With r2SCAN, we obtain for L12 Pd3Au (space group Pm-3m) (remark: the magnetic order is undecided) a maximum magnetic moment on an individual atom of 0.25 μB, a magnetisation μ_0M of 0.14 T, an absolute value of the spin polarization at E_F of 34 % and an energy of the lowest non-ferromagnetic order relative to the ferromagnetic state of 3 meV per magnetic atom.
Calculations on the (10-1) surface of Ni2GaSi (space group P21/m) (no spin) with PBEsol yield a work function of 4.76 eV.
With r2SCAN, we obtain for Na2PdPtCuAg (space group P-1) a net magnetization of 0.00 Bohr magnetons per atom.
Calculations on Mg4Be3ZnH16 (space group Pm) with HSEsol yield a formation enthalpy of -0.14 eV/atom.
Calculations on a Zn atom occupying an In lattice site in In3AlSeS5 (space group P3_1) with r²SCAN, against HSE06's band edges yield an acceptor level position above E_v of 1.27 eV and a distance of the deepest charge transition level from the closer band edge of 1.27 eV.
With G₀W₀@r²SCAN, we obtain for Cs2LuYSi2S8 (space group P2_1) (start: r²SCAN) a lowest direct E_g^QP (G0W0 from r2SCAN) of 4.81 eV and an energy of the minimum direct gap above E_g in r²SCAN-based G₀W₀ of 0.03 eV.
With r2SCAN, we obtain for TaSi2 (space group Fddd) a modulus of rigidity (G) of 127 GPa and a Young's modulus of 307 GPa. Measurements on TaSi2 (P6422) find a shear modulus of 151 GPa (295 K, resonant ultrasound spectroscopy) and a Young's modulus of 359 GPa (295 K, resonant ultrasound spectroscopy).
Calculations on a (001)-oriented surface of Nb6AgBi (space group P4/nmm) with r2SCAN (remark: on (001), O next to Bi, H to Nb) yield an E_FS(H2O dissociation, adjacent fragments, r²SCAN) of 1.73 eV.
With r²SCAN+D4, we obtain for monoclinic TaTe2 (space group C2/m) a modulus of rigidity (G) of 24 GPa and a Young's modulus of 59 GPa.
With HSE06, we obtain for Ca5Al6V4O24 (space group I4_122) a net magnetization of 0.00 Bohr magnetons per atom.
With PBEsol, we obtain for a (111)-oriented surface of ZrIrPt2 (space group P4/mmm) a work function of 5.08 eV.
Calculations on Cd3ZnTe4 (space group P6_3mc) with HSE06 with spin-orbit coupling yield a calculated bandgap of 1.43 eV.
Calculations on NaLa2Th3 (space group P-3m1) with r2SCAN yield a bulk elastic modulus of 30 GPa.
With revTPSS, we obtain for WMoGa2B2 (space group Pmmn) a formation enthalpy of -0.33 eV/atom.
Calculations on the (211) surface of Y2Mn2O7 (space group Fd-3m) with r2SCAN yield a surface energy of 1.96 J m⁻².
Calculations on Cs3Ag3Sb2 (space group R-3m) with r²SCAN+rVV10 yield a formation enthalpy of -0.42 eV/atom.
Calculations on AcO (space group F-43m) with r²SCAN+rVV10 yield a mass density of 7.99 g/cm³, an energy relative to the most stable decomposition products of 212 meV/atom and a cohesive energy E_c of 6.18 eV/atom.
With HSE06, we obtain for chalcopyrite CdSiSb2 a calculated bandgap of 0.84 eV.
Calculations on HgZnSi2As4 (space group I-4) with HSE06 yield a calculated bandgap of 1.42 eV.
With r²SCAN+rVV10, we obtain for GaCr3Te8 (space group R-3m) a formation enthalpy of -0.27 eV/atom.
Calculations on a (010)-oriented surface of BiGaO3 (space group Pcca) with r2SCAN yield a surface energy of 0.59 J m⁻².
Calculations on K5Li3Ba4Mg4H24 (space group R3m) with r²SCAN+U ΔSCF, scaled to measurement yield an estimated energy of the first Ce³⁺ 4f–5d absorption band of 2.20 eV.
With r²SCAN+U, we obtain for Ag8Mn7TeF48 (space group P1) (remark: the magnetic order is undecided) a net magnetization of 0.23 Bohr magnetons per atom.
With r²SCAN+D4, we obtain for NbTeSeI2 (space group P-1) a mass density of 5.73 g/cm³.
Calculations on SnSe2 (space group P-1) with r²SCAN+rVV10 yield a mass density of 5.77 g/cm³, an energy relative to the most stable decomposition products of 29 meV/atom, a cohesive energy E_c of 3.37 eV/atom and a N(E_F) of 0.11 per eV per atom. In experiments on SnSe2 (P-3m1), the cohesive energy is 3.03 eV per atom (heats of formation). In experiments on SnSe2 (trigonal, P-3m1), the density is 6.01 g/cm³.
With r2SCAN, we obtain for the (110) surface of delta′-LiAl3 (space group Pm-3m) a work function of 3.96 eV.
With r2SCAN, we obtain for SrZr3Sb4 (space group Fmmm) a net magnetization of 0.00 Bohr magnetons per atom.
With r²SCAN+rVV10, we obtain for Na7C18(BH4)3 (space group P3m1) a net magnetization of 0.00 Bohr magnetons per atom.
Calculations on a (22-1)-oriented surface of MgZnBeTe3 (space group Cc) with r²SCAN+rVV10 yield a surface energy of 0.58 J m⁻².
Calculations on Al3PSe3 (space group Pmm2) with r²SCAN+rVV10 yield a formation enthalpy of -0.91 eV/atom.
Calculations on Mn2Ga3 (space group P4/m) with r2SCAN yield a maximum magnetic moment on an individual atom of 3.42 μB, a magnetisation μ_0M of 0.00 T, an absolute value of the spin polarization at E_F of 0.00 % and an energy of the lowest non-ferromagnetic order relative to the ferromagnetic state of -84 meV per magnetic atom.
With r2SCAN, we obtain for CuReO4 (space group Fd-3m) a volume per atom of 13.3 A^3/atom.